Calculated properties

PBEsol run on cubic ZrBaO3 finished: calculated minimum direct energy gap = 3.334 eV; vs experiment: smallest direct gap 4.89 eV (cubic perovskite, UV-visible transmittance)
PBE run on Ag (Fm-3m, No. 225) finished: Poisson's ratio (Hill) = 0.362, polycrystalline P-wave velocity = 3.586 km/s, transverse sound velocity vt of the polycrystalline aggregate = 1.668 km/s, θD^el = 214.1 K; vs experiment: Poisson's ratio 0.37 (fcc, annealed), longitudinal speed of sound 3.71 km/s (polycrystal), transverse speed of sound 1.61 km/s (polycrystal, 295 K), Debye temperature 227 K (from the heat capacity)
PBE run on Sn3C2Ge (Pm) finished: DOS within ~0.4 eV of EF = 0.104 states/eV per atom
MACE-MPA-0 (machine-learned potential) run on AlGa2InO6 (Cm, No. 8) finished: E_f = -2.2 eV/atom
LDA run on ordered Ti0.75Zr0.25N (C2/m, No. 12) finished: DOS within ~0.2 eV of EF = 0.389 states/eV per atom
PBEsol run on LuGa3Te4 (I422) finished: DOS within ~0.2 eV of EF = 0.393 states/eV per atom
PBEsol run on Li2CuSb (F-43m), +1% biaxial strain in the (001) plane (remark: without LO-TO splitting) finished: highest-frequency Γ mode without LO–TO splitting = 364 cm-1
PBEsol run on rutile (TiO2) finished: energy relative to the P3121 phase = -112.7 meV atom⁻¹
GW (G0W0 from PBE) run on cubic HfSrO3 finished: calculated minimum direct energy gap = 5.756 eV; vs experiment: HfSrO3 (Pnma): band gap 6.1 eV (film, spectroscopic ellipsometry)
GFN1-xTB (tight binding) run on W3NbS7Se (P3m1, No. 156), uniaxially strained by +0.8% along [11-20] finished: DOS within ~0.4 eV of EF = 0.251 states/eV per atom, total energy per atom referenced to zero strain = 0.606 meV atom⁻¹, tension-positive uniaxial stress = 1.320 GPa
PBE+D3(BJ) run on YTaBr2Cl6 (P1), +0.5% uniaxial strain along [001] finished: me* = 2.25 m_e
SCAN run on beta-Si3N4, initialized in the P63 phase (remark: doubtful: it includes the strain energy of another functional's geometry) finished: energy relative to the P63/m phase = 0.08 meV atom⁻¹
PET-OMat-S (machine-learned potential) run on CdPbSeTe (R3m, No. 160), +1.2% (10-10) biaxial strain finished: total energy per atom referenced to zero strain = 1.558 meV atom⁻¹, mean biaxial stress (tension positive) = 0.633 GPa
PET-OMAD-S (machine-learned potential) run on alpha-Sn (Fd-3m, No. 227), uniaxially strained by +1.6% along [001] finished: volume per atom = 35 Å³/atom; vs experiment: unstrained Sn (Fd-3m): volume 34.19 Å³/atom (diffraction)
PBEsol run on Hf3O (P312, No. 149) finished: volume per atom = 17 Å³/atom
PET-OMat-S (machine-learned potential) run on AlInNSb (P3m1, No. 156), uniaxially strained by -1% along [0001] (remark: without LO-TO splitting) finished: highest-frequency Γ mode without LO–TO splitting = 649 cm-1
BLYP run on Li4Na2HgPb (P4/mmm) finished: B0 = 23 GPa
PET-MAD-S 1.6+D3(BJ) (machine-learned potential) run on PbSiP2 (R3m, No. 160) finished: lowest optical-branch frequency at the BZ center (negative for an imaginary mode) = 65.94 cm-1
rev-vdW-DF2 run on Ge2VSbTe5 (P3m1), -1.6% biaxial strain in the (0001) plane finished: total magnetic moment per atom = 0.2 μ_B/atom
GFN1-xTB (tight binding) run on Pb5SSe4 (I4/mmm), -1.5% biaxial strain in the (110) plane finished: volume per atom = 25 Å³/atom
PET-MAD-S 1.6 (machine-learned potential) run on cubic ZrN, +2.4% biaxial (001) strain at constant perpendicular cell length (remark: without LO-TO splitting) finished: highest-frequency Γ mode without LO–TO splitting = 471 cm-1
SevenNet-0 (machine-learned potential) run on Ru3Pt2 (I4/mmm, No. 139) finished: E_f = 0.1 eV/atom
HSE06@PBE run on PbSiN2 (P3m1) finished: calculated minimum direct energy gap = 1.904 eV
LDA run on Cr2O2Se (I41md, No. 109), external pressure of 4.5 GPa finished: DOS within ~0.2 eV of EF = 0.441 states/eV per atom, spin polarization P close to the Fermi level = 55.72 %, maximum spin magnetic moment on a single atom = 2.515 μB